compound; space group; case; theory; mean atomic volume [Å³/atom]; expt.
AsCoZr; #216; -; PBE; 16.6; -
AgLiSe; #129; (001)-plane biaxial strain: +2%; PBE; 18.8; -
MoPdS4; #74; -; PET-OMat-S (machine-learned potential); 20.1; -
B20 CoSi; P213; +1.5% biaxial strain in the (111) plane; PBE; 11.1; -
AuInO; #111; external pressure of 6 GPa; SevenNet-l3i5 (machine-learned potential); 17.9; -
Cd2SeTe; #5; -; PET-OMAD-S (machine-learned potential); 31.1; -
C2HfSi; #186; (0001)-plane biaxial strain: +1%; PET-OMAD-S (machine-learned potential); 13.2; -
hafnium nitride (HfN); #194; -1.2% uniaxial strain parallel to [0001]; PBEsol; 11.4; unstrained HfN (Fm-3m): volume 11.53 Å³/atom (diffraction)
GaIn2PSb2; #119; -2% uniaxial strain parallel to [001]; PET-OMAD-S (machine-learned potential); 29.2; -
AlInP2; #216; -; PBE+D3(BJ); 23.1; -
Nb2SSe; #187; -; r2SCAN+D3(BJ)-ATM; 16.5; -
post-perovskite CaO3Pt; -; -; PBEsol; 11.3; volume 11.40 Å³/atom (diffraction)